First-principles data

r²SCAN gives NiLa2Ge3 [No. 25] a mean Bader charge (La) of 1.49 e, a mean Bader charge (Ni) of -0.59 e and a mean Bader charge (Ge) of -0.80 e. r2SCAN+U+rVV10 predicts that MgMnBr4 [P2/m] has a net magnetic moment of 0.00 μB/atom. r²SCAN gives Ir3Ni2Y [No. 191] an interband ε2 (3 eV) of 16 and an interband ε2 (5 eV) of 5.0. r2SCAN+U+rVV10 predicts that Mn5VCl12 [C2/m] has an electron mass within layers of 1.2 m_e, an electron density of states mass of 4.1 m_e, an effective density of conduction states at 300 K of 2e+20 per cm³, a distance to the next conduction band of its spin of 0.05 eV, a distance to the conduction bottom of the other spin of 0.39 eV and a hole mass of 31 m_e. r²SCAN predicts that Cr4MoTi [No. 216] has a states at the Fermi level per eV per atom of its element (Ti 3d) of 0.92, a states at the Fermi level per eV per atom of its element (Mo 4d) of 0.77 and a states at the Fermi level per eV per atom of its element (Cr 3d) of 0.93. r²SCAN predicts that Bi2PtOsZr2 [No. 122] has a quadrupole coupling size (Bi) of 160 MHz and a highest NQR line (Bi) of 25.2 MHz. r²SCAN gives Sb2O(SO4)(TeO3) [P-1] a calculated least direct gap with spin-orbit coupling of 4.05 eV. r2SCAN+rVV10 predicts that Hg2CaBr6 [No. 15] has an electrons per atom (filled shells, Hg 5d) of 10, a band centre from the valence band top (filled shells, Hg 5d) of -5.64 eV, an electrons per atom (filled shells, Br 4p) of 5.6 and a band centre from the valence band top (filled shells, Br 4p) of -1.44 eV. r2SCAN+rVV10 predicts that C18H6Mg3O12 [R-3] has a mean Bader basin volume (Mg) of 4.6 Å³, a mean Bader basin volume (H) of 5.2 Å³, a mean Bader basin volume (C) of 8.1 Å³ and a mean Bader basin volume (O) of 15.1 Å³. r²SCAN predicts that Al3Co4Ta [No. 139] has an interband ε2 (0.5 eV) of 27, an interband ε2 (0.75 eV) of 23, an interband ε2 (1 eV) of 19, an interband ε2 (1.25 eV) of 19, an interband ε2 (1.5 eV) of 21 and an interband ε2 (2 eV) of 15. r²SCAN gives Cu5Rb3O4 [No. 14] a volume of 20.8 Å³/atom. r²SCAN predicts that LaAl3Si2 [P6/mmm] has a field gradient Vzz (La) of 6.82 ×10²¹ V/m², a field gradient's asymmetry (La) of 0.00, a quadrupole coupling size (La) of 34.0 MHz, a highest NQR line (La) of 7.28 MHz, a field gradient Vzz (Al) of 0.15 ×10²¹ V/m² and a field gradient's asymmetry (Al) of 0.61. r²SCAN predicts that double perovskite ReCa3O6 has a largest spin moment within a sphere of 0.41 μB and a best other order less best altermagnet of -15 meV per magnetic atom. r²SCAN predicts that Ag4Ba3 [No. 12] has a states at the Fermi level of 0.65 per eV per atom. r²SCAN gives Al4Ni2ScCa [No. 38] a colour CIELAB (L*) of 78, a colour CIELAB (a*) of 1, a colour CIELAB (b*) of -1 and a colour CIELAB (C*) of 1. r²SCAN predicts that AuPd5P [No. 123] has a mean interband ε2 from 800 to 2500 nm of 35. r²SCAN predicts that CoAs [No. 194] has a log moment slope with log volume of 11.0 and a hydrostatic bulk modulus of 145 GPa. Measurements on CoAs (MnP-type orthorhombic, Pnma) find a bulk modulus of 123 GPa (high-pressure diffraction). r2SCAN+U gives PtCuLa4Ba2O10 [No. 65] a quadrupole coupling size (Cu) of 9.60 MHz and a highest NQR line (Cu) of 5.10 MHz. r2SCAN+rVV10 gives CsBr2Cl6 [No. 15] a net magnetic moment of 0.00 μB/atom. r2SCAN+U gives CoNa4O3 [No. 9] a mean spins with what they induce (Co) of 3 μB. r²SCAN predicts that Zn2Fe6CN [No. 12] has a plasma frequency of 2.31 eV, a rms Fermi velocity of 2.07 ×10⁵ m/s, a resistivity times mean free path of 20.4 ×10⁻¹⁶ Ω m², a lowest plasma frequency of 2.06 eV, a highest plasma frequency of 2.63 eV and a resistivity times mean free path along best axis of 15.3 ×10⁻¹⁶ Ω m². r²SCAN predicts that CuCeOSe [No. 129] has a formation energy of -2.17 eV/atom. r²SCAN predicts that Zr2CoGa3 [P63/mmc] has a formation energy of -0.56 eV/atom. r²SCAN gives TaPaTl2O8 [No. 65] an electron density of states mass of 0.41 m_e, an effective density of conduction states at 300 K of 6.6e+18 per cm³, a distance to the next conduction band of 1.23 eV, a hole mass of 0.94 m_e, a hole density of states mass of 3.0 m_e and an effective density of valence states at 300 K of 1.3e+20 per cm³.